Simulation summary

Crystal  Symmetry  Case  Method  Remark  Mean atomic volume [Å3/atom]  expt.
VCrPt6  P-6m2  -  HSE06  -  14.9  -
Pd2AlPb3  Fmm2  -  HSEsol  -  20.9  -
ZrSnPtSe6  P3m1  -  r²SCAN+D3(BJ)  -  24.3  -
Cd2LuPt  Cmcm  -  r²SCAN+SOC  -  21.1  -
C3H9ClSi  P2_1/m  biaxially strained by +1% in the (100) plane  HSE06+D3  -  11.4  unstrained C3H9ClSi (P21/m): volume = 11.72 Å³/atom (157 K, diffraction)
Cs2HfBr5I  I4mm  -  HSE06  -  40.0  -
NaLi3Au4Br8  R-3m  biaxially strained by +2.4% in the (0001) plane  HSE06  -  30.5  -
Sr2ScAuS6  Fm-3m  -  PET-OMat-S (machine-learned potential)  -  23.5  -
SnO2 (tin dioxide)  Fd-3m  -  rigid-ion Morse (force field)  -  15.1  SnO2 (P42/mnm): volume = 11.92 Å³/atom (diffraction)
FeMn2Te4  C2/m  -  PET-OMat-S (machine-learned potential)  -  23.1  -
Ta4AuC2As  P-6m2  biaxially strained by -1.6% in the (0001) plane  PBEsol  -  14.1  -
Pb6S2SeTe3  C2/m  -  PBEsol  -  29.7  -
Nb5Si3 (pentaniobium trisilicide)  I4/mcm  at a pressure of 12 GPa  HSE06  -  15.1  Nb5Si3 (I4/mcm) at ambient pressure: volume = 16.03 Å³/atom (diffraction)
MnPd4Ag  P-1  -  PBEsol  -  14.7  -
Sr6AsP2At3  C2/m  33% unlike-species pairs, C2/m ordering  PBEsol  -  35.0  -
TiCr2NbO8  C222  -  SOGGA  -  11.3  -
W4CuAgGa2  Pm  -  SevenNet-0 (machine-learned potential)  doubtful: it relaxed to a cell whose proportions differ from the given one's by over 8%  15.7  -
ZnCu3O4  Pm-3n  -  PBEsol  -  10.0  -
cubic perovskite KUO3  -  -  PBEsol  -  15.7  -
TiRuPt2Si5  P3m1  +1.5% uniaxial strain along [0001]  PBEsol  -  15.9  -
L12 Pt3Sn  -  -  AM05  -  15.9  volume = 16.00 Å³/atom (diffraction)
C16H12N2O8PtS4  P-1  at 2 GPa  r²SCAN+D3(BJ)  -  10.2  C16H12N2O8PtS4 (P-1) at ambient pressure: volume = 11.49 Å³/atom (173 K, diffraction)
LiSbS2  Pnma  -  MACE-MPA-0+D3(BJ) (machine-learned potential)  -  21.3  -
CaInCl6  Fm-3m  -  LDA  -  33.2  -
In5P2Bi2Sb  C2  biaxially strained by +1.5% in the (001) plane  SG4  -  32.0  -
Np (neptunium)  Im-3m  -  BEEF-vdW  -  17.9  Np (Pnma): volume = 19.22 Å³/atom (diffraction)
MgScRhPt  F-43m  -  OFR2  -  15.8  -
InGa3Al2As2Sb4  P1  uniaxially strained by +1% along [010]  r2SCAN  -  28.0  -
CsNa2AsSe4  I-42m  -  LDA  -  29.6  -
VCo4Ga3  Cmcm  at a pressure of 10 GPa  PBEsol  -  11.0  -
Sr4Au3Sb  I4/mmm  +2% biaxial strain in the (001) plane  r2SCAN  -  29.9  -
Cs2InCrBr6  Fm-3m  -  PET-OMat-S (machine-learned potential)  not the ground state  36.6  -